Simulation summary

| Compound | Symmetry | Case | Method | Remark | Result | experiment |
|---|---|---|---|---|---|---|
| InGa₃Se₂S₂ | No. 156 | +2% uniaxial strain along [11-20] | PBE+D3(BJ) | - | average volume per atom 24.5 Å³ per atom | - |
| Cs2PbSnI6 | P4/mmm | - | r2SCAN+rVV10 | - | conduction-band effective mass 0.13 m_0 | - |
| SnGeSi₂O₈ | No. 5 | +1% biaxial strain in the (010) plane | DFT-PBE | - | average volume per atom 16.5 Å³ per atom | - |
| W2GeSiO8 | Cmm2 | - | DFT-PBE | - | average volume per atom 10.2 Å³ per atom | - |
| Na₂MgZnAs₂ | No. 115 | +2% biaxial strain in the (001) plane | DFT-PBEsol | - | unit-cell parameter a 4.307 Å; c lattice constant 7.025 Å; ρ_calc 3.639 g/cc; mean nearest-neighbor separation 2.755 Å; minimum distance from Zn to its nearest neighbors 2.639 Å; longest Zn–X distance (X = first-shell neighbor) 2.639 Å | - |
| Cu3GaN | Pm-3m | - | AM05 | - | average volume per atom 12.1 Å³ per atom | - |
| GaBAsSb | No. 160 | - | DFT-PBE | - | ρ_calc 5.463 g/cc; mean nearest-neighbor separation 2.245 Å; unit-cell parameter a 3.888 Å; c lattice constant 19.31 Å; average nearest-neighbor distance at the 4-coordinate B site 2.297 Å | - |
| GaAlO₃ | No. 161 | - | DFT-PBEsol | - | unit-cell parameter a 4.888 Å; c lattice constant 13.20 Å; ρ_calc 5.280 g/cc; mean nearest-neighbor separation 1.885 Å; minimum distance from O to its nearest neighbors 1.877 Å; longest O–X distance (X = first-shell neighbor) 2.090 Å | - |
| SnO | Pmn21 | -1% biaxial strain in the (010) plane | r2SCAN+rVV10 | without LO-TO splitting | highest optical phonon frequency at Γ 526 cm-1 | - |
| Cu₂FeSnS₄ | No. 42 | +1.5% biaxial strain in the (100) plane | DFT (LDA) | - | unit-cell parameter a 7.403 Å; unit-cell parameter b 7.651 Å; c lattice constant 10.55 Å; ρ_calc 4.778 g/cc; mean nearest-neighbor separation 2.255 Å; minimum distance from Cu to its nearest neighbors 2.252 Å | unstrained Cu2FeSnS4 (stannite, I-42m): density = 4.4 g/cm³ |
| MgO | Fm-3m | - | PBE+D3(BJ) | - | average volume per atom 9.3 Å³ per atom | volume = 9.34 Å³/atom (300 K, diffraction) |
| Ag₂PdSn | No. 6 | -2% uniaxial strain along [001] | DFT-PBE | - | electronic density of states near the Fermi level (within about 0.2 eV) 0.384 states/eV per atom; total energy per atom referenced to zero strain 1.916 meV per atom; uniaxial stress (tension positive) -1.717 GPa | - |
| Sn₃S₅Se | No. 156 | at 0.5 GPa | HSE06@PBE | - | calculated minimum vertical band gap 1.946 eV | - |
| SnCdSeTe | P4/mmm | - | PET-OMAD-S (machine-learned potential) | - | bulk modulus K 54 GPa | - |
| α-PbO2-type SnO₂ | No. 60 | - | PBE+U | - | calculated VBM–CBM gap 0.76 eV | SnO2 (Pbcn): band gap = 3.74 eV (film, optical transmission) |
| ScAlP₂ | No. 156 | - | DFT-PBEsol | - | elastic stiffness coefficient c13 60.74 GPa; elastic stiffness coefficient c33 102.3 GPa; elastic stiffness coefficient c44 8.25 GPa; ν_H 0.405; aggregate compressional wave velocity V_P 6.194 km/s; polycrystalline shear wave velocity 2.473 km/s | - |
| anatase-type ZrO2 | I41/amd | - | HSE03 | - | calculated minimum vertical band gap 5.606 eV | ZrO2 (monoclinic, P21/c): smallest direct gap = 5.3 eV (electron energy loss spectroscopy) |
| kesterite Cu₂ZnSnS₄ | - | - | DFT-r2SCAN | - | average volume per atom 19.8 Å³ per atom | volume = 20.02 Å³/atom (293 K, diffraction) |
| Cu₂WS₄ | - | two-dimensional (2D) nanosheet | DFT-r2SCAN | - | electron affinity χ 4.10 eV | - |
| Y₂CuO₄ | No. 139 | at 2 GPa | DFT-PBEsol | doubtful | electronic density of states near the Fermi level (within about 0.2 eV) 0.096 states/eV per atom | - |
| ThP₂ | No. 129 | - | DFT-r2SCAN | - | E_form -1.18 eV atom⁻¹ | - |
| rock-salt LaN | Fm-3m | - | DFT-PBEsol | - | average volume per atom 18.1 Å³ per atom | volume = 18.30 Å³/atom (diffraction) |
| Zn2Ga2O5 | P63/mmc | - | SevenNet-l3i5 (machine-learned potential) | - | lowest optical phonon frequency at Γ (imaginary shown as negative) 34.34 cm-1 | - |
| TaW₃S₈ | No. 25 | - | GFN1-xTB (tight binding) | - | electronic density of states near the Fermi level (within about 0.4 eV) 0.285 states/eV per atom; G_H 32.92 GPa; VRH Young's modulus 84.14 GPa; ν_H 0.278 | - |